formula, space group, method, remark, bulk modulus [GPa], experiment
Nb, Im-3m, revPBE+D3, -, 188, "bulk modulus 174.9 GPa (polycrystal, ultrasonic interferometry)"
hexagonal GaS, -, "LAK, Reuss's bound, as under hydrostatic pressure", -, 41, bulk modulus 37 GPa
B4C, Cm, revPBE, -, 231, B4C (R-3m): bulk modulus 253.7 GPa (298 K)
CdSiP2 chalcopyrite, -, PBE+D3, -, 82, bulk modulus 97 GPa (chalcopyrite)
chalcopyrite CuGaS2, -, "revPBE, under hydrostatic pressure", -, 69, bulk modulus 96 GPa (chalcopyrite)
karrooite (MgTi2O5), Cmcm, HSEsol, -, 190, "bulk modulus 158 GPa (karrooite (pseudobrookite type), disordered cations, K' fixed at 4, high-pressure X-ray diffraction)"
hexagonal La2O3, -, "revTPSS, Reuss's bound, as under hydrostatic pressure", -, 111, bulk modulus 113 GPa (A-type hexagonal)
LaFe4Sb12, Im-3, optB86b-vdW, -, 92, "bulk modulus 89 GPa (skutterudite, 298 K, 99% dense)"
LiYF4, I41/a, rVV10, -, 85, bulk modulus 81 GPa (Voigt average of ultrasonic elastic constants)
cubic Y2O3, Ia-3, DFT (r2SCAN), -, 149, bulk modulus 143 GPa
hexagonal ReB2, P63/mmc, optB86b-vdW, -, 342, "bulk modulus 360 GPa (hexagonal ReB2, synchrotron powder XRD in diamond anvil cell)"
YAB (YAl3(BO3)4), -, vdW-DF-cx, -, 195, -
calcite-type CdCO3, -, vdW-DF2, -, 88, bulk modulus 97 GPa
LiI, Fm-3m, DFT (r2SCAN), -, 21, "bulk modulus 17.1 GPa (rocksalt, 293 K)"
CoP, Pnma, PBE+U, -, 186, -
tetragonal TlInSe2, -, "HSE06, Reuss's bound, as under hydrostatic pressure", -, 24, -
α-NbO2, I41/a, revTPSS, -, 224, "bulk modulus 236 GPa (distorted rutile (alpha), single crystal, ultrasonic measurements)"
Y-124 (Ba2YCu4O8), -, optB86b-vdW, -, 117, "bulk modulus 112 GPa (powder, X-ray diffraction)"
AlB2-type ScB2, -, DFT-PBEsol, -, 201, "bulk modulus 196 GPa (powder, high-pressure X-ray diffraction)"
CsTi3Bi5, P6/mmm, r²SCAN+D3, -, 32, -
chalcopyrite CuGaTe2, -, SCAN, -, 54, bulk modulus 44 GPa (chalcopyrite)
KPb2Cl5, P21/c, DFT (r2SCAN), it relaxed far from the starting structure, 25, -
B27 FeB, -, revPBE, -, 273, "bulk modulus 248 GPa (powder, X-ray diffraction in a diamond anvil cell to 24 GPa)"
Zr3Al, Pm-3m, rVV10, -, 101, -
alpha-Al2O3, R-3c, AM05, -, 241, "bulk modulus 250 GPa (ceramic, hot-pressed, density 3.92 g/cm3, ultrasonic velocity)"
alpha-CsCl, -, DFT-PBE, -, 14, "bulk modulus 18.2 GPa (isothermal, zero pressure)"
CoCO3, R-3c, "PBE+U, Reuss's bound, as under hydrostatic pressure", -, 109, "bulk modulus 125 GPa (calcite structure, powder, 300 K, high-pressure energy-dispersive XRD)"
calcite CaCO3, R-3c, "vdW-DF3-opt2, Reuss's bound, as under hydrostatic pressure", -, 78, "bulk modulus 74.68 GPa (calcite, 298 K, adiabatic, Hill average from measured single-crystal stiffnesses, ultrasonic pulse)"
matlockite-type BaClF, P4/nmm, LAK, -, 50, "bulk modulus 45 GPa (powder, high-pressure X-ray diffraction)"
rocksalt TaC, Fm-3m, r²SCAN+D4, -, 344, "bulk modulus 283 GPa (rock salt, single crystal, from measured single-crystal elastic constants)"
Mg7Si4O14(OH)2, C2, BLYP, -, 122, "Mg1.75SiH0.5O4 (alloy, hydrous wadsleyite, Imma): bulk modulus 153 GPa (single crystal, 298 K, K0' fixed at 4, X-ray diffraction)"
C14 TiCr2, -, RPBE, -, 186, bulk modulus 159 GPa (C14)